First-principles data

RbKFe2Se4 (space group C2) by HSE06 hybrid DFT => cell parameter a 7.577 Å, lattice parameter b 12.11 Å, lattice parameter c 5.810 Å
ordered Cd0.5Zn0.5O (space group I-42d, #122), Ga atom occupying a Zn lattice site, 1 in 8 by r2SCAN meta-GGA => cell parameter a 4.896 Å, lattice parameter c 9.242 Å, mean dopant–neighbour distance over the 4 closest atoms 1.868 Å, lattice volume change on a per-atom basis 0.157 %
CaHfV2O8 (space group I-4m2, #119) by r2SCAN meta-GGA => cell parameter a 6.984 Å, lattice parameter c 6.129 Å
Hf2TaSe3Te3 (space group P3m1, #156) by r2SCAN+D3(BJ) => cell parameter a 3.754 Å, lattice parameter c 19.62 Å
Zr8C3N4 (space group C2/m, #12) by r2SCAN meta-GGA => cell parameter a 9.270 Å, lattice parameter b 9.290 Å, lattice parameter c 6.560 Å
MgRh4Zn2In (space group P4/mmm, #123), Au atom occupying a Mg lattice site, 1 in 4 by r2SCAN meta-GGA => cell parameter a 4.347 Å, lattice parameter c 6.142 Å, mean dopant–neighbour distance over the 8 closest atoms 2.658 Å, lattice volume change on a per-atom basis 0.579 %
VSb2Se4 (space group P-1) by rVV10 => cell parameter a 4.006 Å, lattice parameter b 6.888 Å, lattice parameter c 14.33 Å
Ti2Ru (space group I4/mmm, #139) by r2SCAN meta-GGA => cell parameter a 3.075 Å, lattice parameter c 9.624 Å
Ba2LaNbO6 (space group C2/m, #12), Ag atom occupying a Nb lattice site, 1 in 4 by r2SCAN meta-GGA => cell parameter a 10.51 Å, lattice parameter b 6.078 Å, lattice parameter c 6.154 Å, mean dopant–neighbour distance over the 6 closest atoms 2.018 Å, lattice volume change on a per-atom basis -0.690 %
TiNb2Al9 (space group Fmmm, #69), Zn atom occupying an Al lattice site (site 4 of 4), 1 in 27 by r2SCAN meta-GGA => cell parameter a 5.407 Å, lattice parameter b 8.605 Å, lattice parameter c 16.22 Å, mean dopant–neighbour distance over the 12 closest atoms 2.808 Å, lattice volume change on a per-atom basis -0.123 %
Sr3CaAg4 (space group P4/mmm) by r2SCAN meta-GGA => cell parameter a 5.468 Å, lattice parameter c 7.628 Å
HfPd2P2 (space group P-3m1, #164) by r2SCAN meta-GGA => cell parameter a 3.898 Å, lattice parameter c 6.203 Å
SrMg2Zn2Ge2 (space group R-3m, #166) by DFT (PBEsol) => cell parameter a 4.445 Å, lattice parameter c 24.91 Å
K2NiO2 (space group I4/mmm) by HSE06 hybrid DFT => cell parameter a 3.960 Å, lattice parameter c 12.88 Å, volumetric mass density 2.777 g/cm³, average nearest-neighbour interatomic distance 2.101 Å, shortest interatomic contact 1.689 Å [experiment: a = 3.953, c = 12.838 Å (diffraction)]
Ag3Cu2 (space group R-3m, #166), Pt atom occupying an Ag lattice site (next to 12 Ag), 1 in 21 by r2SCAN meta-GGA => cell parameter a 2.795 Å, lattice parameter c 33.38 Å, mean dopant–neighbour distance over the 12 closest atoms 2.847 Å, lattice volume change on a per-atom basis -0.437 %
CdHg3Zn2S6 (space group P3m1), Mg substituting for Zn (site 2 of 2), 1 in 6 by r2SCAN meta-GGA => cell parameter a 4.055 Å, lattice parameter c 20.09 Å, mean dopant–neighbour distance over the 4 closest atoms 2.494 Å, lattice volume change on a per-atom basis 0.819 %
CaMgAuIn (space group Cmc21, #36) by r2SCAN meta-GGA => cell parameter a 4.487 Å, lattice parameter b 10.48 Å, lattice parameter c 7.975 Å, volumetric mass density 6.664 g/cm³, average nearest-neighbour interatomic distance 2.841 Å, shortest interatomic contact 2.771 Å
AsS (space group C2/m, #12) by rVV10 => cell parameter a 12.92 Å, lattice parameter b 3.453 Å, lattice parameter c 4.391 Å, volumetric mass density 3.654 g/cm³, average nearest-neighbour interatomic distance 2.338 Å, average distance from S to its 2 nearest neighbors 2.338 Å [experiment: AsS (α, P21/c): density = 3.506 g/cm³ (292 K)]
cubic CaSiO3 perovskite, Lu atom occupying a Ca lattice site, 1 in 8 by r2SCAN meta-GGA => cell parameter a 3.587 Å, mean dopant–neighbour distance over the 12 closest atoms 2.497 Å, lattice volume change on a per-atom basis 1.321 %
BaPt4Ge12 (space group Im-3), Al substituting for Pt, 1 in 8 by r2SCAN meta-GGA => cell parameter a 8.743 Å, mean dopant–neighbour distance over the 6 closest atoms 2.642 Å, lattice volume change on a per-atom basis 0.850 %
thortveitite-type In2Si2O7, Hg atom occupying an In lattice site, 1 in 6 by r2SCAN meta-GGA => cell parameter a 6.715 Å, lattice parameter b 8.668 Å, lattice parameter c 4.709 Å, mean dopant–neighbour distance over the 6 closest atoms 2.319 Å, lattice volume change on a per-atom basis 1.131 %
α-quartz GeO2 (space group P3121, #152), W atom occupying a Ge lattice site, 1 in 9 by HSE06 hybrid DFT => cell parameter a 5.054 Å, lattice parameter c 5.804 Å, mean dopant–neighbour distance over the 4 closest atoms 1.905 Å, lattice volume change on a per-atom basis 3.175 %
Rb4SSe (space group P4/mmm), Cl substituting for S, 12.5% Cl by r2SCAN meta-GGA => cell parameter a 5.618 Å, lattice parameter c 7.947 Å, mean dopant–neighbour distance over the 8 closest atoms 3.549 Å, lattice volume change on a per-atom basis 1.401 %
TiPt8 (space group I4/mmm) by r2SCAN meta-GGA => cell parameter a 8.351 Å, lattice parameter c 3.911 Å [experiment: a = 8.312, c = 3.897 Å (diffraction)]
MgCdTe2 (space group Pmm2), Bi substituting for Te (site 6 of 6), 16.7% Bi by r2SCAN meta-GGA => cell parameter a 4.497 Å, lattice parameter b 4.554 Å, lattice parameter c 20.44 Å, mean dopant–neighbour distance over the 4 closest atoms 2.949 Å, lattice volume change on a per-atom basis 1.219 %
Zr4Ru (space group I4/m, #87) by r2SCAN meta-GGA => cell parameter a 7.910 Å, lattice parameter c 3.312 Å
TiNi4Cu (space group F-43m, #216) by r2SCAN meta-GGA => cell parameter a 6.527 Å
TiVMo6 (space group P4/mmm, #123), W atom occupying a vanadium lattice site, 1 in 4 by r2SCAN meta-GGA => cell parameter a 4.430 Å, lattice parameter c 6.269 Å, mean dopant–neighbour distance over the 8 closest atoms 2.715 Å, lattice volume change on a per-atom basis 0.602 %
Pt5NiAs (space group Pmmm, #47), Pb atom occupying an As lattice site, 1 in 4 by DFT (PBEsol) => cell parameter a 3.826 Å, lattice parameter b 3.851 Å, lattice parameter c 7.418 Å, mean dopant–neighbour distance over the 8 closest atoms 2.702 Å, lattice volume change on a per-atom basis 2.816 %
TiNi2Si2 (space group I4/mmm, #139) by r2SCAN meta-GGA => cell parameter a 3.589 Å, lattice parameter c 9.880 Å
Y2Pd5Si2 (space group P4/mmm, #123) by r2SCAN meta-GGA => cell parameter a 4.136 Å, lattice parameter c 8.970 Å
BaCo2B2 (space group I4/mmm) by r2SCAN meta-GGA => cell parameter a 3.624 Å, lattice parameter c 11.37 Å